Calculated properties

| formula | symmetry | system | functional | result | lab value |
|---|---|---|---|---|---|
| CsPaAs2 | P-3m1 | - | r²SCAN | volume 33.9 Å³ per atom | - |
| Ca8As2S5 | Cmc21 | - | r²SCANh | net magnetic moment 0.00 μB per atom | - |
| Ca2 Hf1 O4 | Pbca | - | r²SCAN | bulk modulus 137 GPa | - |
| CaTe2O5 | Pbcn | (021) surface | r²SCAN | surface energy 0.49 J/m² | - |
| Pb3Hf2O10 | Pbcn | gap: G0W0, wavelength: 589, thickness: 500 | r²SCAN | theoretical Kane energy of the transition across the least direct gap 0.32 eV | - |
| Mo3 N2 (10-11) | P6<sub>3</sub>/mmc | - | r²SCAN | surface energy 2.77 J/m² | - |
| Se2 Si13 | P-4m2 | - | r²SCAN+rVV10 | theoretical band gap 0.36 eV | - |
| GaO (gallium(II) oxide) | Pbca | - | r²SCAN | theoretical least direct gap 2.32 eV | - |
| Ba4Ni3V(P2O7)4 | P1 | - | r²SCANh | band gap by r2SCANh 1.63 eV | - |
| K1 P3 Zn4 | Cmcm | - | HSE06 | theoretical least direct gap 1.23 eV | - |
| NaCu2AsSe4 | I-42m | - | r²SCAN+rVV10 | theoretical least direct gap 0.54 eV | - |
| Hf3PbB | Pm-3m | - | r²SCAN | density 12.86 g/cm³; energy above competing phases 134 meV/atom; cohesive energy 5.94 eV/atom; states at Fermi level 0.52 per eV per atom | - |
| MnAuHg | I4mm | - | r²SCAN, harmonic | lowest optical phonon at Γ (negative if imaginary) by r2SCAN 87 cm⁻¹; highest phonon at Γ without the LO shift by r2SCAN 157 cm⁻¹; lowest phonon among the waves that double the cell (negative if imaginary) by r2SCAN 11 cm⁻¹; most imaginary phonon (negative, or 0 if there is none) by r2SCAN 0 cm⁻¹; top of the phonon spectrum by r2SCAN 177 cm⁻¹; mean phonon frequency by r2SCAN 98 cm⁻¹ | - |
| O30 Pd1 Zn28 | P3 | - | r²SCAN | formation energy -1.54 eV per atom | - |
| In1 Na1 S3 Zn1 | R3m | - | HSE06 | theoretical least direct gap 3.13 eV; theoretical band gap with spin-orbit coupling 3.05 eV | - |
| Pt2 Sb1 Sn1 (0 0 1) | Pmmn | - | r²SCAN | surface energy 0.68 J/m² | - |
| F1 N1 Si1 | Pca2<sub>1</sub> | - | HSE06 | theoretical least direct gap 7.34 eV | - |
| Sr3Pd2B2ON2 | I4/mmm | (001) surface | r²SCAN+rVV10 | surface energy 0.82 J/m² | - |
| ordered HfGa<sub>0.5</sub>Al<sub>0.5</sub> | I4<sub>1</sub>md | - | r²SCAN | shear modulus 79 GPa; Young's modulus 196 GPa | - |
| KSnP | P63mc | (10-10) surface | r²SCAN | work function 3.00 eV | - |
| O6 Tl2 W1 | C2/c | - | HSE06 | net magnetic moment 0.00 μB per atom | - |
| Cs1 K2 Pd4 Sn2 | Fmm2 | - | PBEsol | shear modulus 6 GPa; Young's modulus 16 GPa | - |
| Bi1 Sc1 Th1 | I4/mmm | - | r²SCAN+rVV10 | net magnetic moment 0.00 μB per atom | - |
| BiRhHf15Ti7O48 | Cmm2 | - | r²SCANh | theoretical band gap 2.38 eV | - |
| As1 K1 Mo2 O12 V2 | P1 | - | r²SCAN+rVV10 | net magnetic moment 0.00 μB per atom | - |
| Hf2ZrPbB5 | P-6m2 | - | r²SCAN | theoretical band gap 0.00 eV | - |
| Co59 Mn20 | I-4 | - | r²SCAN | theoretical band gap 0.00 eV | - |
| Al2 O6 Sr1 Th1 | P4/mmm | - | r²SCAN | net magnetic moment 0.00 μB per atom | - |
| Ag4 F5 Mo1 Nb5 O15 | P1 | - | r²SCAN+rVV10 | formation energy -2.35 eV per atom | - |
| Co1 Pb1 Ta1 W1 | P4/nmm | - | r²SCAN | shear modulus 36 GPa; Young's modulus 94 GPa | - |
| As2 Cu16 Se23 Si7 (1 -1 1) | P1 | - | r²SCAN | surface energy 0.37 J/m² | - |
| SrBi2O6 | P-31m | - | r²SCAN | volume 16.0 Å³ per atom | volume = 15.77 Å³/atom (diffraction) |